Computed values

## palladium thiophosphate (P-3m1, no. 164)
HSE06+D3 results
calculated band gap: 2.60 eV
observed: band gap 2.12 eV

## Ba2BiFeS5 (Pnma, no. 62)
HSE06 results
calculated band gap: 2.18 eV
observed: band gap 1.28 eV (orthorhombic Pnma, powder, UV-vis-NIR absorption)

## CeRu2Si2 (I4/mmm, no. 139)
r²SCAN results
calculated band gap: 0.00 eV
observed: band gap 0 eV (tetragonal, a metal, no gap)

## BZO (I4/mcm, no. 140)
HSE06 results
calculated band gap: 4.74 eV
observed: BaZrO3 (cubic perovskite, Pm-3m): band gap 4.8 eV (powder, UV-visible spectroscopy)

## ordered Cd0.75Zn0.25Te (P-43m, no. 215)
DD-r2SCANH with spin-orbit coupling results
calculated band gap: 1.71 eV

## V6ReGa (Pm-3)
r²SCAN results
calculated band gap: 0.00 eV

## CoPt15Se16 (Fmmm, no. 69)
r2SCANh results
calculated band gap: 0.69 eV

## carbon disulphide (Cmce, no. 64)
HSE06 results
calculated band gap: 3.85 eV

## SrSn3Se4 (R-3m, no. 166)
HSE06 results
calculated band gap: 0.46 eV

## aluminum arsenide
evGW0 results
calculated band gap: 2.51 eV
observed: band gap 2.16 eV (cubic, indirect)

## Ca11Sn(O2)6F12 (P1, no. 1)
HSE06 results
calculated band gap: 4.68 eV

## K2Zn4Mn2Si4O15 (Imm2, no. 44)
HSE06 results
calculated band gap: 3.13 eV

## ordered CdSe0.75S0.25 (Pmn2_1, no. 31)
DD-RSH-CAM with spin-orbit coupling results
calculated band gap: 2.14 eV

## IrS4 (P2_1/m, no. 11)
HSE06 results
calculated band gap: 1.47 eV

## Sr7Mn4O13 (P2_1/c, no. 14)
HSE06 results
calculated band gap: 3.63 eV

## Au2SnO3 (P2_12_12_1, no. 19)
HSE06 results
calculated band gap: 1.32 eV

## ScZrN2 (R-3m, no. 166)
r2SCAN+rVV10 results
calculated band gap: 0.00 eV

## Sr3AlAs3 (Cmce, no. 64)
DD-r2SCANH with spin-orbit coupling results
calculated band gap: 1.84 eV

## NbNiAs (Pnma, no. 62)
HSE06 results
calculated band gap: 0.00 eV

## LuTa3O9 (P2_1/m, no. 11)
r²SCAN results
calculated band gap: 3.10 eV

## SrGeO3 (Pm-3m)
HSE06 results
calculated band gap: 2.01 eV
observed: band gap 2.7 eV (cubic perovskite)

## RaSn3O4 (P-62c, no. 190)
HSE06 results
calculated band gap: 2.58 eV

## Mg2Ga2Se3S2 (P-3m1)
DD-r2SCANH with spin-orbit coupling results
calculated band gap: 1.97 eV

## SnSeS (P21/c)
DD-r2SCANH with spin-orbit coupling results
calculated band gap: 2.80 eV
observed: SnSeS (alloy, P-3m1): band gap 1.59 eV (nanostructure, diffuse reflectance)

## BaTiTeO6 (P312, no. 149)
HSE06 results
calculated band gap: 4.16 eV

## Sn2Sb2Se5 (P-3m1, no. 164)
r2SCAN+rVV10 results
calculated band gap: 0.25 eV

## BaZn2O3 (Immm, no. 71)
DD-RSH-CAM with spin-orbit coupling results
calculated band gap: 4.41 eV

## Ba3Sc2O5Se (P4/mmm, no. 123)
r²SCAN results
calculated band gap: 2.87 eV

## Sr3SiO (Pnma)
HSE06 results
calculated band gap: 0.70 eV
observed: band gap 0.84 eV (powder, diffuse reflectance)

## Bi2GeTe4 (R-3m, no. 166)
HSE06 results
calculated band gap: 1.01 eV
observed: band gap 0.19 eV (trigonal)

## Al4SiC4 (P63mc)
r2SCANh results
calculated band gap: 2.03 eV
observed: band gap 2.5 eV (hexagonal wurtzite-type Al4SiC4, phase modulated spectroscopic ellipsometry)

## Ba2CuWO6 (I4/mmm)
r²SCAN results
calculated band gap: 1.40 eV